Crystal, Symmetry, Case, measured, Method, Remark, Result
Ba2ScSnO6, Fm-3m, "neutral Sn interstitial, 30-atom cell, from the pure elements", -, HSE, doubtful: it includes the strain energy of another functional's geometry, formation energy -1.04 eV
V4AuAlC2, P-6m2, "(11-20) surface, 7.2 Å film", -, r²SCAN+SOC, doubtful: it includes the strain energy of another functional's geometry, specific surface energy 2.84 J/m²
NbVSi, Pnma, -, -, HSEsol, -, density of states within about 0.4 eV of the Fermi energy 0.315 states/eV per atom
Rb2LiTiCl6, P-3m1, -, -, HSE, -, magnetic moment 0.10 Bohr magnetons per atom
1T-PtS2, P-3m1, "V substituting for Pt, 16.7% V", -, r²SCAN+D3(BJ), doubtful, cell parameter along the c axis 5.080 Å
TaWMo2, Immm, -, -, GGA-PBEsol, -, aggregate shear-wave velocity V_S 2.905 km s⁻¹; Debye temperature (elastic) 384.3 K
Ti2Pd2Sn, R-3m, -, -, r²SCAN+D3(BJ)-ATM, -, formation enthalpy -0.59 eV atom⁻¹
CaCo4In6, I-42m, "(100)-oriented surface, 9.9 Å film", -, GGA-PBEsol, -, density of states within about 0.2 eV of the Fermi energy 1.016 states/eV per atom; near-E_F spin polarization -36.00 %; highest spin moment of any atom 1.514 μB
CuTiGe, Pnma, -, -, r²SCAN, -, unit-cell parameter a 6.265 Å; lattice parameter b 3.798 Å; cell parameter along the c axis 7.247 Å; crystal density 7.090 g/cm^3; average distance from each atom to its closest neighbor 2.470 Å; separation of the closest pair of atoms 2.380 Å
8H-silicon carbide, -, "substitutional Sn impurity at the Si site (Sn_Si) (site 4 of 4), 3.12% Sn", "undoped SiC (8H, P63mc): band gap = 2.86 eV (indirect, exciton gap)", DD-r²SCANH, -, calculated largest energy gap near the Fermi level 2.922 eV; calculated gap between the highest occupied and lowest unoccupied levels 2.922 eV
ScFe6Ga6, C2/m, "substitutional Al impurity at the Ga site (Al_Ga) (site 2 of 3), 1 in 12", -, PBEsol+DMFT, -, largest persistent d-electron local moment in the paramagnet 1.511 μB; maximum instantaneous local moment of a d shell 2.191 μB
Na2PtC6N6, P-31m, -, -, SevenNet-l3i5+D3(BJ) (machine-learned potential), -, mean atomic volume 16.3 Å^3/atom
ZrTaNi4Si4, Cmmm, -, -, PET-OMat-S (machine-learned potential), -, modulus of rigidity (Hill average) 68.91 GPa; Young's modulus (Voigt–Reuss–Hill average) 183.5 GPa; highest Γ-point phonon frequency of the simulation cell 523.0 cm-1; alloy formation enthalpy from the I4/mmm parent compounds TaNi2Si2 and ZrNi2Si2 5.312 meV/atom; Poisson's ratio (Hill) 0.331; polycrystalline P-wave velocity 5.943 km s⁻¹
PtZn7, Fm-3m, "substitutional Ga impurity at the Pt site (Ga_Pt), 1 in 4", -, GGA-PBEsol, -, density of states within about 0.4 eV of the Fermi energy 0.297 states/eV per atom
Au3Cu8, C2/m, "neutral vacancy on the Cu sublattice (V_Cu) (site 3 of 4), 33-atom cell, Au-rich", -, r²SCAN, -, formation energy 0.73 eV
VGe2O6, C2/c, -, -, GGA-PBEsol, -, formation enthalpy -1.85 eV atom⁻¹
BaCuCrTe3, P2_1/m, "(010)-oriented surface, 8.4 Å film", -, optB88-vdW, -, work function Φ 3.96 eV
CdFeC2O6, R-3, -, -, PBEsol+SOC, -, highest spin moment of any atom 3.592 μB; largest orbital moment magnitude on any atom 0.391 μB
Ti2PdNi2, P4/mbm, "(100)-oriented surface, 13.5 Å film", -, AM05, doubtful: it includes the strain energy of another functional's geometry, specific surface energy 2.61 J/m²
Ag3PSe4, P-43n, "substitutional Mo impurity at the P site (Mo_P), 1 in 4", -, r²SCAN, -, energy of substitution -0.06 eV
PdPtGe, P6_3mc, -, -, r²SCAN+SOC, -, density of states within about 0.4 eV of the Fermi energy 0.321 states/eV per atom
zirconium trisulfide, P2_1/m, -, "band gap = 2.0 eV (roughly, at an unstated temperature)", SCAN+rVV10, -, calculated largest energy gap near the Fermi level 1.448 eV; calculated gap between the highest occupied and lowest unoccupied levels 1.448 eV
CaAg4P2, P42/mnm, "(001) surface, 6.1 Å film", -, GGA-PBEsol, -, work function Φ 4.53 eV
Ti8C2N3, C2/m, -, -, GGA-PBEsol, -, mean atomic volume 11.6 Å^3/atom